Computed values

Within DFT-PBEsol, Sc3 Y4(101) surface [I4/mmm] (thickness t = 3.4 Å) is found to have a mean NN distance of 3.263 Å, a film thickness (nucleus to nucleus) of 2.876 Å and a closest atom–atom distance of 3.111 Å.
Within DFT-HSE06, a neutral Ti vacancy defect (v_{Ti}) (site 2 of 2) in In1 O2 Ti4 Zn1 [P6̄m2] (32 atoms per supercell, pure elements as reference) (remark: doubtful: it includes the strain energy of another functional's geometry) is found to have an energy of formation of 1.03 eV.
Cs1 I3 Na2 [C2/m] was studied in DFT-PBEsol, where its atomic volume equals 39.3 Å3/atom.
Within rev-vdW-DF2, an ultrathin sheet of ordered Sn₀.₅Ge₀.₅SSe [P2₁/m] (2 monolayers) (remark: doubtful) is found to have an electron band mass of 0.31 m_e.
Within SCAN+rVV10, a neutral K vacancy defect (v_{K}) (6-fold site) in K2 N2 O5 [P1] (simulation box of 54 atoms) is found to have a net spin magnetization integrated over the cell of 1 μ_B and a highest spin moment of any atom of 0.127 μ_B.
A S substitutional on Te (S_{Te}) in Sb3 Se2 Te2 [C2/m] (8.33% S-doped) was studied in mTASK (remark: doubtful: the cells may differ in a second way, such as a distortion that only some of them made, so their differences needn't come from the stated change), where its electronic DOS in a window of about ±0.4 eV centered on the Fermi energy equals 0.252 states/eV per atom.
Within PBEsol+DMFT, I3 In1 Mn1(110) surface [C2/m] (thickness t = 8.5 Å) (remark: not the ground state) is found to have a largest paramagnetic-state d-shell local moment at long times of 4.843 μ_B and a largest instantaneous d-shell magnetic moment of 4.859 μ_B.
ordered Li₂Sn₀.₅Si₀.₅S₃ [P1] was studied in B3LYP (remark: doubtful: it includes the strain energy of another functional's geometry), where its mixing energy relative to Li₂SiS₃ and Li₂SnS₃ in the Cc structure equals 3.267 meV atom⁻¹.
A N substitutional on B (N_{B}) in B2 Pt3 [R3̄c] (1-in-16 replacement) was studied in DFT-PBEsol, where its ΔE_sub equals 3.90 eV.
As1 Sc2 Se1(112̄0) surface [R3̄m] (thickness t = 5.7 Å) was studied in DFT-HSE06, where its calculated E_g equals 0.00 eV.
Within DFT-PBEsol, Ga3 In2 N6 Sc1 [P3m1] is found to have a formation energy from the elements of -0.51 eV atom⁻¹.
Ag2 Hg1 S3 Si1 Te1(010) surface [Cm] (thickness t = 11.9 Å) was studied in vdW-DF3-opt1 (remark: doubtful: it includes the strain energy of another functional's geometry), where its γ_surf equals 0.40 J m⁻².
Within DFT-r2SCAN, beta-Mn-type Mo₃Al₂C is found to have an a-axis length of 6.857 Å. Experiment gives it a = 6.868 Å (beta-Mn type cubic, single crystal, 298 K, single-crystal X-ray diffraction).
Within DFT-HSE06, Ga3 Pd1 Sc4(110) surface [P4/mmm] (thickness t = 11.7 Å) (remark: doubtful: it includes the strain energy of another functional's geometry) is found to have a γ_surf of 1.28 J m⁻².
Al substituting for As in SrIr2As2 [I4/mmm] (1 in 10) was studied in DFT-PBEsol, where its electronic DOS in a window of about ±0.4 eV centered on the Fermi energy equals 0.414 states/eV per atom.
Ru3 Si2 W1 [P4/mmm] was studied in DFT-r2SCAN, where its a-axis length equals 2.864 Å and its c equals 9.570 Å.